PbSi4GeC4 [Cm] / N12 / mean atomic volume 13.0 Å³ per atom
CsZnP [P63/mmc] / SCAN / mean atomic volume 28.1 Å³ per atom
AlZn₂SbSO₅ [P1] / DFT-PBEsol / mean atomic volume 11.8 Å³ per atom
CaPdRuGe₂ [I4̄m2] / rev-vdW-DF2 / mean atomic volume 18.7 Å³ per atom
ordered SnS₀.₂₅Se₀.₇₅ [R3̄m] / PET-OMat-S (machine-learned potential) / mean atomic volume 27.1 Å³ per atom
CdSnSTe [Cm] / hybrid DFT (HSE06) / mean atomic volume 31.6 Å³ per atom
CaPbTe₂ [P4/mmm] / MS-PBEl / mean atomic volume 34.1 Å³ per atom
CsNa2Bi [Pmmn] / hybrid DFT (HSE06) / mean atomic volume 41.4 Å³ per atom
SrB₂C₂ [I4/mcm] / DFT-PBEsol / mean atomic volume 11.6 Å³ per atom
La₂HfZrO₇ [Cm], at 5 GPa / DFT (r2SCAN) / mean atomic volume 13.2 Å³ per atom
LiSnGaF₆ [P312] / PET-MAD-S 1.6 (machine-learned potential) / mean atomic volume 13.2 Å³ per atom
Pb₃Si₂C₃ [Fmm2] / DFT (r2SCAN) / mean atomic volume 19.7 Å³ per atom
LiRuF₆ [P312] / r²SCAN-L / mean atomic volume 11.6 Å³ per atom
MgZnGeS₄ [I4̄] / DFT (r2SCAN) / mean atomic volume 21.8 Å³ per atom
MgO [Fm-3m] / DFT-PBEsol / mean atomic volume 9.3 Å³ per atom; vs experimental value: volume 9.28 Å³/atom (77 K, diffraction)
Ba₂Zn [I4/mmm] / OFR2 / mean atomic volume 41.4 Å³ per atom
SnSi₅ [I4̄m2], +2.4% uniaxial strain along [110] / GFN1-xTB (tight binding) / mean atomic volume 23.6 Å³ per atom
Hf₂Ru₆B [Fm3̄m] / hybrid DFT (HSE06) / mean atomic volume 14.0 Å³ per atom
NaBiTe₂ [R3m] / DFT (LDA) / mean atomic volume 32.1 Å³ per atom
CaZn₃S₂Se₂ [Amm2] / r²SCAN+rVV10 / mean atomic volume 22.4 Å³ per atom
lonsdaleite (C) [P63/mmc] / SevenNet-0 (machine-learned potential) / mean atomic volume 5.7 Å³ per atom; vs experimental value: volume 5.56 Å³/atom (diffraction)
TlScF₆ [R3̄], at 20 GPa / hybrid DFT (HSE06) / mean atomic volume 11.5 Å³ per atom
AsSeBr [P21/m] / rev-vdW-DF2 / mean atomic volume 26.9 Å³ per atom
SnPt2S2Se4 [C2] / optB88-vdW / mean atomic volume 23.9 Å³ per atom